Computed values

Compound & Space group & System & Theory & Remark & Result & experiment \\
\hline
MnCoPtNi & Pmmm & - & LDA & doubtful & mean magnitude of the group velocity on the Fermi surface 2.443 10⁵ m/s & - \\
Mn$_{2}$SSe & #187 & under 10 GPa pressure & GGA-PBEsol & - & mean magnitude of the group velocity on the Fermi surface 2.418 10⁵ m/s; largest local spin magnetic moment μ$_{spin}$ 2.354 μ_B & - \\
L12 Au$_{3}$Li & - & - & GGA-PBEsol & - & mean magnitude of the group velocity on the Fermi surface 8.178 10⁵ m/s; modulus of rigidity (Hill average) 34.57 GPa; modulus of elasticity (Hill average) 95.18 GPa; second-order elastic constant C$_{11}$ 158.0 GPa; second-order elastic constant C$_{12}$ 113.5 GPa; second-order elastic constant C$_{44}$ 46.44 GPa & - \\
NbN & Fm-3m & - & r²SCAN & - & mean magnitude of the group velocity on the Fermi surface 8.992 10⁵ m/s; modulus of rigidity (Hill average) 128.0 GPa; modulus of elasticity (Hill average) 339.5 GPa; total energy with respect to the P63/mmc structure 203.7 meV atom⁻¹; isotropic Poisson ratio (VRH) 0.326; v$_{L}$ (polycrystal) 7.744 km/s & shear modulus = 165 GPa (Voigt average of elastic constants measured by neutron scattering), Young's modulus = 360 GPa (cubic, 298 K), Poisson's ratio = 0.26 (sound velocity); NbN (hexagonal epsilon-NbN, P63/mmc): longitudinal speed of sound = 8.77 km/s (ceramic, 300 K, ultrasonic interferometry) \\
delafossite PdCoO$_{2}$ & #166 & +2% (0001) biaxial strain & GGA-PBEsol & - & mean magnitude of the group velocity on the Fermi surface 5.336 10⁵ m/s & - \\
MnTe & P63/mmc & +3.6% biaxial strain in the (0001) plane & PBEsol+SOC & - & mean magnitude of the group velocity on the Fermi surface 2.877 10⁵ m/s; largest local spin magnetic moment μ$_{spin}$ 3.812 μ_B & MnTe (P63/mmc): ordered moment = 4.62 μB (for Mn, at 2 K, by neutron diffraction, on a single crystal) \\
HfTiN$_{2}$ & #187 & - & SCAN & doubtful & mean magnitude of the group velocity on the Fermi surface 4.407 10⁵ m/s & - \\
hexagonal close-packed iridium & - & under 20 GPa pressure & WC & doubtful & mean magnitude of the group velocity on the Fermi surface 5.667 10⁵ m/s & - \\
IrCoAl$_{2}$ & #123 & - & GGA-PBE & doubtful & mean magnitude of the group velocity on the Fermi surface 4.029 10⁵ m/s & - \\
TiIn & #221 & - & GGA-PBEsol & - & mean magnitude of the group velocity on the Fermi surface 2.367 10⁵ m/s; spin polarisation near the Fermi level 4.53 % & - \\
HfZrN$_{2}$ & #187 & uniaxially strained by +3.6% along [0001], zero transverse strain & r²SCAN & doubtful & mean magnitude of the group velocity on the Fermi surface 5.548 10⁵ m/s & - \\
Al$_{2}$PdAu & #225 & in the unit cell of Li$_{2}$PdAu & LDA (VWN) & doubtful & mean magnitude of the group velocity on the Fermi surface 12.87 10⁵ m/s & - \\
cobalt monoselenide & #194 & -2.4% uniaxial strain parallel to [0001] & LDA & doubtful & mean magnitude of the group velocity on the Fermi surface 3.407 10⁵ m/s & - \\
AgNiPdSn & #156 & - & GGA-PBE & - & mean magnitude of the group velocity on the Fermi surface 3.594 10⁵ m/s & - \\
NaGaOS & P3m1 & - & GGA-PBEsol & doubtful & mean magnitude of the group velocity on the Fermi surface 3.182 10⁵ m/s & - \\
L12 Ag$_{3}$Au & #221 & - & optB88-vdW & doubtful & mean magnitude of the group velocity on the Fermi surface 10.36 10⁵ m/s & - \\